First-principles data

Task: estimate the DFT (PBEsol) result for ordered In$_{0.25}$Ga$_{0.75}$N (P$\bar{4}$m2) (remark: without LO-TO splitting).
Answer: highest phonon wavenumber at q = 0 (without LO–TO splitting) 665 cm⁻¹

Task: estimate the DFT (PBEsol) result for GaAgPtPd (I4/mmm) ((001) biaxial strain, ε$_{∥}$ = +2%, ε$_{⊥}$ = 0) (remark: without LO-TO splitting).
Answer: highest phonon wavenumber at q = 0 (without LO–TO splitting) 213 cm⁻¹

Q: What does DFT (PBEsol) give for Co2MnNiB2 (Fmm2) (+0.75% shear strain between [001] and [100]) (remark: without LO-TO splitting)?
A: The highest phonon wavenumber at q = 0 (without LO–TO splitting) is 562 cm⁻¹.

Q: What does MACE-MPA-0 (machine-learned potential) give for TiV (Pm-3m) (remark: not the ground state; without LO-TO splitting)?
A: The highest phonon wavenumber at q = 0 (without LO–TO splitting) is 116 cm⁻¹.

Task: estimate the r2SCAN meta-GGA result for TiCu$_{4}$S$_{4}$ (I$\bar{4}$2m) (remark: without LO-TO splitting).
Answer: highest phonon wavenumber at q = 0 (without LO–TO splitting) 440 cm⁻¹

Task: estimate the DFT (PBEsol) result for Co$_{5}$IrTi$_{2}$ (Amm2) (remark: without LO-TO splitting).
Answer: highest phonon wavenumber at q = 0 (without LO–TO splitting) 290 cm⁻¹

Q: What does Stillinger-Weber (force field) give for ordered Hg$_{0.2}$Zn$_{0.8}$S$_{0.2}$Se$_{0.8}$ (I$\bar{4}$m2) (remark: without LO-TO splitting)?
A: The highest phonon wavenumber at q = 0 (without LO–TO splitting) is 428 cm⁻¹.

Q: What does r2SCAN meta-GGA give for L11 NiCu (R$\bar{3}$m) (remark: without LO-TO splitting)?
A: The highest phonon wavenumber at q = 0 (without LO–TO splitting) is 293 cm⁻¹.

Task: estimate the HSE06 hybrid DFT result for Sc$_{6}$SbAs$_{2}$Se$_{3}$ (C2/m) (remark: without LO-TO splitting).
Answer: highest phonon wavenumber at q = 0 (without LO–TO splitting) 303 cm⁻¹

Q: What does r2SCAN meta-GGA give for CuScTe2 (I-42d) (remark: without LO-TO splitting)?
A: The highest phonon wavenumber at q = 0 (without LO–TO splitting) is 240 cm⁻¹.

Task: estimate the r2SCAN meta-GGA result for ordered In$_{0.5}$Al$_{1.5}$NP (Cm) (remark: without LO-TO splitting).
Answer: highest phonon wavenumber at q = 0 (without LO–TO splitting) 533 cm⁻¹

Task: estimate the r2SCAN meta-GGA result for CsBiSTe (R3m) (remark: without LO-TO splitting).
Answer: highest phonon wavenumber at q = 0 (without LO–TO splitting) 204 cm⁻¹

Task: estimate the DFT (PBEsol) result for YLaLi$_{2}$Se$_{4}$ (P2/m) (remark: without LO-TO splitting).
Answer: highest phonon wavenumber at q = 0 (without LO–TO splitting) 259 cm⁻¹

Task: estimate the PET-OMAD-S (machine-learned potential) result for ordered Cd$_{0.75}$Mg$_{0.25}$Te (P$\bar{4}$m2) (remark: without LO-TO splitting).
Answer: highest phonon wavenumber at q = 0 (without LO–TO splitting) 260 cm⁻¹

Q: What does PET-OMat-S (machine-learned potential) give for NbRuIrCo (Pmmm) (at 3 GPa) (remark: without LO-TO splitting)?
A: The highest phonon wavenumber at q = 0 (without LO–TO splitting) is 211 cm⁻¹.

Task: estimate the HSE06 hybrid DFT result for RuLiF$_{6}$ (P312) ((0001) biaxial strain, ε$_{∥}$ = +2.4%, ε$_{⊥}$ = 0) (remark: without LO-TO splitting).
Answer: highest phonon wavenumber at q = 0 (without LO–TO splitting) 669 cm⁻¹

Q: What does HSE06 hybrid DFT give for In3BN2P2 (P-4m2) (+0.75% biaxial strain in the (001) plane) (remark: without LO-TO splitting)?
A: The highest phonon wavenumber at q = 0 (without LO–TO splitting) is 660 cm⁻¹.

Task: estimate the DFT (PBEsol) result for InGa5ScSb7 (R3m) (on the lattice of InGa5AlSb7) (remark: without LO-TO splitting).
Answer: highest phonon wavenumber at q = 0 (without LO–TO splitting) 258 cm⁻¹

Task: estimate the DFT (PBEsol) result for HfNb3C2N2 (P3m1) (remark: without LO-TO splitting).
Answer: highest phonon wavenumber at q = 0 (without LO–TO splitting) 609 cm⁻¹

Task: estimate the Stillinger-Weber (force field) result for Zn$_{7}$S$_{4}$Se$_{3}$ (R3m) (remark: without LO-TO splitting).
Answer: highest phonon wavenumber at q = 0 (without LO–TO splitting) 462 cm⁻¹

Q: What does HISS give for Pd$_{2}$CoCr (P4/mmm) (remark: doubtful: it relaxed to a cell whose proportions differ from the given one's by over 8%; without LO-TO splitting)?
A: The highest phonon wavenumber at q = 0 (without LO–TO splitting) is 233 cm⁻¹.

Task: estimate the rVV10 result for Bi2OSe2 (C2/m) (remark: without LO-TO splitting).
Answer: highest phonon wavenumber at q = 0 (without LO–TO splitting) 507 cm⁻¹

Q: What does DFT (PBEsol) give for sphalerite-type cadmium telluride (under an applied pressure of 4 GPa) (remark: without LO-TO splitting)?
A: The highest phonon wavenumber at q = 0 (without LO–TO splitting) is 163 cm⁻¹.
As measured, CdTe (F-43m) at ambient pressure has a highest zone-centre phonon of 141 cm⁻¹ (Raman scattering).

Task: estimate the DFT (PBEsol) result for CaIrNiSi2 (I-4m2) (remark: without LO-TO splitting).
Answer: highest phonon wavenumber at q = 0 (without LO–TO splitting) 409 cm⁻¹

Task: estimate the DFT (PBEsol) result for RhIrMo$_{2}$ (P4/mmm) ((001) biaxial strain, ε = +0.8%) (remark: without LO-TO splitting).
Answer: highest phonon wavenumber at q = 0 (without LO–TO splitting) 200 cm⁻¹

Q: What does DFT (PBEsol) give for BeK$_{2}$Cs$_{2}$Sb$_{2}$ (R$\bar{3}$m) (remark: without LO-TO splitting)?
A: The highest phonon wavenumber at q = 0 (without LO–TO splitting) is 710 cm⁻¹.

Q: What does MACE-MPA-0+D3(BJ) (machine-learned potential) give for CTe2 (Pa-3) (remark: without LO-TO splitting)?
A: The highest phonon wavenumber at q = 0 (without LO–TO splitting) is 930 cm⁻¹.

Q: What does r2SCAN meta-GGA give for CrB-type YSi (Cmcm) (remark: without LO-TO splitting)?
A: The highest phonon wavenumber at q = 0 (without LO–TO splitting) is 337 cm⁻¹.

Task: estimate the rVV10 result for 1T-tin(IV) selenide (+3% [11$\bar{2}$0]/[1$\bar{1}$00] shear strain) (remark: without LO-TO splitting).
Answer: highest phonon wavenumber at q = 0 (without LO–TO splitting) 221 cm⁻¹

Task: estimate the HSE06 hybrid DFT result for CdZnSi2SbP3 (P1) (remark: without LO-TO splitting).
Answer: highest phonon wavenumber at q = 0 (without LO–TO splitting) 480 cm⁻¹

Task: estimate the DFT-LDA result for GeSbSe$_{3}$ (R$\bar{3}$) (uniaxial [1$\bar{1}$00] strain of +1%) (remark: without LO-TO splitting).
Answer: highest phonon wavenumber at q = 0 (without LO–TO splitting) 314 cm⁻¹

Q: What does DFT (PBEsol) give for ordered Cd$_{0.5}$Hg$_{0.5}$Te (P$\bar{4}$m2) (under an applied pressure of 8 GPa) (remark: without LO-TO splitting)?
A: The highest phonon wavenumber at q = 0 (without LO–TO splitting) is 192 cm⁻¹.